DFT results

[PET-MAD-S 1.6 (machine-learned potential)] CdZnTe2 [P3m1], +0.75% [11-20] uniaxial strain: volume = 32 Å³ per atom
[r2SCAN] CdBe4Au3 [R3]: volume = 13 Å³ per atom
[PBE] Sm3InN [Pm-3m], -0.75% [001] uniaxial strain: volume = 25 Å³ per atom; vs experiment: unstrained Sm3InN (Pm-3m): volume 23.64 Å³/atom (diffraction)
[PBE] Fe2SnSi [P-6m2], at 6 GPa: volume = 15 Å³ per atom
[PET-MAD-S 1.6 (machine-learned potential)] Hf3Ni2Si3 [Cmcm], +1.2% biaxial strain parallel to (100): volume = 15 Å³ per atom; vs experiment: unstrained Hf3Ni2Si3 (Cmcm): volume 15.35 Å³/atom (diffraction)
[r2SCAN] B2 TiRu [Pm-3m], +1.2% [110] uniaxial strain: volume = 15 Å³ per atom; vs experiment: unstrained TiRu (Pm-3m): volume 14.42 Å³/atom (diffraction)
[PET-OMAD-S (machine-learned potential)] tetragonal CaTiO3, -1% [110] uniaxial strain: volume = 11 Å³ per atom; vs experiment: unstrained CaTiO3 (I4/mcm): volume 11.76 Å³/atom (298 K, diffraction)
[PBEsol] Zn2SSe [R-3m]: volume = 17 Å³ per atom
[SevenNet-0 (machine-learned potential)] SnTeO4 [Cmmm], at 10 GPa: volume = 13 Å³ per atom
[PET-OMat-S+D3(BJ) (machine-learned potential)] tetragonal Ru2Si3 [P-4c2]: volume = 14 Å³ per atom; vs experiment: volume 13.47 Å³/atom (diffraction)
[PBEsol] WTi4C5 [R-3m], -1.5% biaxial strain parallel to (0001): volume = 10 Å³ per atom
[GFN1-xTB (tight binding)] SiGe [R-3m]: volume = 23 Å³ per atom
[PBEsol] NbTi3Si2Ge2 [Pmmm], +0.75% [010] uniaxial strain: volume = 15 Å³ per atom
[PBEsol] wurtzite AlP [P63mc], -1% [1-100] uniaxial strain: volume = 20 Å³ per atom
[PBE] Pd3Ni3Mn2N2 [P4mm], +1.6% uniaxial strain along [001]: volume = 13 Å³ per atom
[SevenNet-0 (machine-learned potential)] BiScO3 [R3c]: volume = 14 Å³ per atom; vs experiment: BiScO3 (C2): volume 13.73 Å³/atom (diffraction)
[PBE] Li2Co3B [P4332]: volume = 10 Å³ per atom
[PBE] Sr2ZrNbO6 [P4/mmm], at 2 GPa: volume = 14 Å³ per atom
[Stillinger-Weber (force field)] CdZn6Se3Te4 [R3m]: volume = 27 Å³ per atom
[PBE] B1 PbS: volume = 27 Å³ per atom; vs experiment: volume 26.06 Å³/atom (250 K, diffraction)
[MACE-MPA-0 (machine-learned potential)] SrZn13 [Fm-3c], -2% biaxial strain parallel to (001): volume = 16 Å³ per atom; vs experiment: unstrained SrZn13 (Fm-3c): volume 16.37 Å³/atom (diffraction)
[PBE] ScGeSbTe4 [Cmme]: volume = 31 Å³ per atom
[SevenNet-l3i5 (machine-learned potential)] SnHfSiO6 [P2], at 3 GPa: volume = 20 Å³ per atom
[PBE] Cu4Sn2SiGeO12 [R3]: volume = 10 Å³ per atom
[SevenNet-l3i5 (machine-learned potential)] beta-Si3N4, -0.5% [0001] uniaxial strain: volume = 11 Å³ per atom; vs experiment: unstrained Si3N4 (P63/m): volume 10.42 Å³/atom (diffraction)
[PBE+D3(BJ)] Al4Se3S [P3m1], -1% biaxial strain parallel to (0001): volume = 23 Å³ per atom
[MACE-MPA-0 (machine-learned potential)] TiSnS4 [Imma]: volume = 22 Å³ per atom
[LDA] CaMg2Sb2 [P-3m1], -0.75% biaxial strain in the (0001) plane: volume = 27 Å³ per atom; vs experiment: unstrained CaMg2Sb2 (P-3m1): volume 28.51 Å³/atom (diffraction)
[vdW-DF2] TaVO4 [Cmmm]: volume = 12 Å³ per atom
[PBEsol] AlB2P2As [Imm2], -3% [010] uniaxial strain: volume = 15 Å³ per atom
[PBEsol] Nb4CN3 [Pmmm]: volume = 11 Å³ per atom
[PET-OMAD-S (machine-learned potential)] ZrTaSiGe [Pmm2], at 4 GPa: volume = 17 Å³ per atom